Within DFT (PBE), Mg₃CdF₈ in C2/m, no. 12 is found to have a calculated lowest direct bandgap of 5.156 eV.
YGaAlN3 in Cm (-1.5% uniaxial strain along [001]) was studied in DFT-LDA, where its calculated lowest direct bandgap equals 2.252 eV.
Within LAK, La₂ScAl₃S₉ in Cmmm, no. 65 (external pressure of 6 GPa) is found to have a calculated lowest direct bandgap of 0.855 eV.
Within vdW-DF-C09, BaSc2HfO6 in R32 (on the lattice of BaSc2TiO6) is found to have a calculated lowest direct bandgap of 2.927 eV.
Within HSE06@PBE, Ba₃ZnP₂Se in P4/mmm, no. 123 (at the lattice parameters of Ba₃ZnP₂S) is found to have a calculated lowest direct bandgap of 1.388 eV.
Cd₂Al₂O₅ in P3̄m1, no. 164 (external pressure of 4 GPa) was studied in rev-vdW-DF2, where its calculated lowest direct bandgap equals 1.357 eV.
As measured, Ta2O5 (Amm2) has a band gap of 4.0 eV (powder, diffuse reflectance). Ta₂O₅ in I4/mmm, no. 139 was studied in r2SCAN meta-GGA, where its calculated lowest direct bandgap equals 1.792 eV.
Experimentally, ZnSe0.5Te0.5 (alloy, F-43m) has a band gap of 2.12 eV. Within DFT (PBEsol), Zn₂SeTe in P2, no. 3 is found to have a calculated lowest direct bandgap of 0.436 eV.
InSb₃Se₂Te₄ in Pm, no. 6 was studied in r²SCAN+rVV10 (remark: doubtful: the gap is so narrow that the bands may be crossed or inverted), where its calculated lowest direct bandgap equals 0.535 eV.
Within DFT-LDA, SnSiO₄ in C2, no. 5 (uniaxially strained by -0.8% along [010]) is found to have a calculated lowest direct bandgap of 2.809 eV.
Within HSE06 hybrid DFT, ScYO₃ in P3m1, no. 156 is found to have a calculated lowest direct bandgap of 5.592 eV.
NaCu₂Br₃ in Cmcm, no. 63 was studied in r2SCAN meta-GGA, where its calculated lowest direct bandgap equals 1.887 eV.